Formula & Symmetry & Theory & Remark & Result & experiment \\
\hline
hafnium nitride (HfN) & P6$_{3}$/mmc & r²SCAN & - & elastic constant C13 129.6 GPa; elastic constant C33 597.8 GPa; elastic constant C44 132.2 GPa; Poisson's ratio (Hill average) 0.245; longitudinal speed of sound in a polycrystal 6.113 km/s; transverse speed of sound in a polycrystal 3.554 km/s & HfN (Fm-3m): Poisson's ratio 0.28 (sound velocity) \\
Hf$_{2}$CrIn intermetallic & P4/mmm & GGA-PBEsol & - & elastic constant C13 111.0 GPa; elastic constant C33 142.9 GPa; elastic constant C44 66.14 GPa; Poisson's ratio (Hill average) 0.320; longitudinal speed of sound in a polycrystal 4.129 km/s; transverse speed of sound in a polycrystal 2.125 km/s & - \\
scandium gallium aluminum nitride (ScGa$_{2}$AlN$_{4}$) & P-42m & GGA-PBEsol & - & elastic constant C13 146.2 GPa; elastic constant C33 230.2 GPa; elastic constant C44 104.9 GPa; Poisson's ratio (Hill average) 0.316; longitudinal speed of sound in a polycrystal 7.666 km/s; transverse speed of sound in a polycrystal 3.975 km/s & - \\
AlPSiSe & P3m1 & rev-vdW-DF2 & - & elastic constant C13 11.91 GPa; elastic constant C33 29.99 GPa; elastic constant C44 8.13 GPa; Poisson's ratio (Hill average) 0.246 & - \\
In$_{2}$Ga$_{6}$Se$_{7}$S & P3m1 & HSE06+D3(BJ) & - & elastic constant C13 13.34 GPa; elastic constant C33 46.79 GPa; elastic constant C44 12.10 GPa; Poisson's ratio (Hill average) 0.251 & - \\
TaPt intermetallic & P4/nmm & GGA-PBEsol & - & elastic constant C13 192.3 GPa; elastic constant C33 373.6 GPa; elastic constant C44 134.8 GPa; Poisson's ratio (Hill average) 0.344 & - \\
MgCu2SiTe4 & I-42m & GGA-PBEsol & - & elastic constant C13 44.71 GPa; elastic constant C33 69.04 GPa; elastic constant C44 28.19 GPa; Poisson's ratio (Hill average) 0.329; longitudinal speed of sound in a polycrystal 3.947 km/s; transverse speed of sound in a polycrystal 1.995 km/s & - \\
Br6 Na2 Th1 & #162 & rVV10 & - & elastic constant C13 7.25 GPa; elastic constant C33 21.20 GPa; elastic constant C44 4.79 GPa; Poisson's ratio (Hill average) 0.296 & - \\
SrLi2S2 & P-3m1 & vdW-DF3-opt2 & - & elastic constant C13 27.34 GPa; elastic constant C33 94.98 GPa; elastic constant C44 36.77 GPa; Poisson's ratio (Hill average) 0.209; longitudinal speed of sound in a polycrystal 5.743 km/s; transverse speed of sound in a polycrystal 3.484 km/s & - \\
NaGaSbH & P3m1 & GGA-PBEsol & - & elastic constant C13 12.44 GPa; elastic constant C33 27.84 GPa; elastic constant C44 13.28 GPa; Poisson's ratio (Hill average) 0.234; longitudinal speed of sound in a polycrystal 3.524 km/s; transverse speed of sound in a polycrystal 2.077 km/s & - \\
hafnium zirconium rhodium arsenide (HfZrRh$_{2}$As$_{2}$) & P-4m2 & GGA-PBEsol & - & elastic constant C13 133.4 GPa; elastic constant C33 228.8 GPa; elastic constant C44 73.93 GPa; Poisson's ratio (Hill average) 0.333; longitudinal speed of sound in a polycrystal 5.105 km/s; transverse speed of sound in a polycrystal 2.554 km/s & - \\
FeIr$_{4}$ intermetallic & I4/m & GGA-PBEsol & not the ground state & elastic constant C13 227.3 GPa; elastic constant C33 467.1 GPa; elastic constant C44 243.1 GPa; largest spin moment on one atom 2.376 μB; Poisson's ratio (Hill average) 0.248; longitudinal speed of sound in a polycrystal 5.355 km/s & - \\
ZrTa$_{2}$Mo intermetallic & P4/mmm & GGA-PBEsol & - & elastic constant C13 127.8 GPa; elastic constant C33 214.0 GPa; elastic constant C44 38.30 GPa; Drude plasma energy (mean over directions) 6.041 eV; Drude plasma energy (in the basal plane) 6.423 eV; Drude plasma energy (along c) 5.195 eV & - \\
Sc$_{3}$Zr intermetallic & P4/mmm & GGA-PBEsol & - & elastic constant C13 51.40 GPa; elastic constant C33 88.20 GPa; elastic constant C44 44.43 GPa; Poisson's ratio (Hill average) 0.291; longitudinal speed of sound in a polycrystal 5.073 km/s; transverse speed of sound in a polycrystal 2.756 km/s & - \\
Li$_{2}$TlSbBr$_{6}$ & R-3 & optB88-vdW & - & elastic constant C13 9.08 GPa; elastic constant C33 19.16 GPa; elastic constant C44 5.91 GPa; Poisson's ratio (Hill average) 0.291; longitudinal speed of sound in a polycrystal 2.445 km/s; transverse speed of sound in a polycrystal 1.328 km/s & - \\
Mg$_{2}$SiGeAs$_{4}$ & I-4 & GGA-PBEsol & - & elastic constant C13 49.94 GPa; elastic constant C33 66.86 GPa; elastic constant C44 38.46 GPa; Poisson's ratio (Hill average) 0.310; longitudinal speed of sound in a polycrystal 4.909 km/s; transverse speed of sound in a polycrystal 2.577 km/s & - \\
SrHfAs$_{2}$O$_{8}$ & P-3m1 & GGA-PBEsol & - & elastic constant C13 29.67 GPa; elastic constant C33 99.13 GPa; elastic constant C44 36.56 GPa; Poisson's ratio (Hill average) 0.283; longitudinal speed of sound in a polycrystal 4.931 km/s; transverse speed of sound in a polycrystal 2.715 km/s & - \\
Mo$_{2}$Ru$_{3}$Ni intermetallic & P-6m2 & GGA-PBEsol & - & elastic constant C13 185.8 GPa; elastic constant C33 501.2 GPa; elastic constant C44 110.7 GPa; largest spin moment on one atom 0.232 μB; Poisson's ratio (Hill average) 0.319; longitudinal speed of sound in a polycrystal 6.264 km/s & - \\
HfPtZnCu & I-4m2 & GGA-PBEsol & - & elastic constant C13 150.0 GPa; elastic constant C33 224.8 GPa; elastic constant C44 58.67 GPa; Drude plasma energy (mean over directions) 4.252 eV; Drude plasma energy (in the basal plane) 4.866 eV; Drude plasma energy (along c) 2.622 eV & - \\
NbAl intermetallic & P-6m2 & GGA-PBEsol & - & elastic constant C13 77.58 GPa; elastic constant C33 301.9 GPa; elastic constant C44 85.07 GPa; Poisson's ratio (Hill average) 0.334; longitudinal speed of sound in a polycrystal 6.121 km/s; transverse speed of sound in a polycrystal 3.059 km/s & - \\
LuAuTe2 & R-3m & GGA-PBEsol & - & elastic constant C13 39.92 GPa; elastic constant C33 164.1 GPa; elastic constant C44 1.85 GPa; Poisson's ratio (Hill average) 0.415 & - \\
scandium gallium aluminum nitride (Sc$_{2}$GaAlN$_{4}$) & I-4 & GGA-PBEsol & - & elastic constant C13 149.6 GPa; elastic constant C33 187.2 GPa; elastic constant C44 98.64 GPa; Poisson's ratio (Hill average) 0.349; longitudinal speed of sound in a polycrystal 7.745 km/s; transverse speed of sound in a polycrystal 3.734 km/s & - \\
YGe$_{2}$TaO$_{8}$ & I-4m2 & GGA-PBEsol & - & elastic constant C13 131.6 GPa; elastic constant C33 452.6 GPa; elastic constant C44 78.60 GPa; Poisson's ratio (Hill average) 0.316; longitudinal speed of sound in a polycrystal 6.998 km/s; transverse speed of sound in a polycrystal 3.634 km/s & - \\
VPd & P4/mmm & DFT-LDA & - & elastic constant C13 169.1 GPa; elastic constant C33 382.9 GPa; elastic constant C44 145.4 GPa; Poisson's ratio (Hill average) 0.295; longitudinal speed of sound in a polycrystal 6.307 km/s; transverse speed of sound in a polycrystal 3.403 km/s & - \\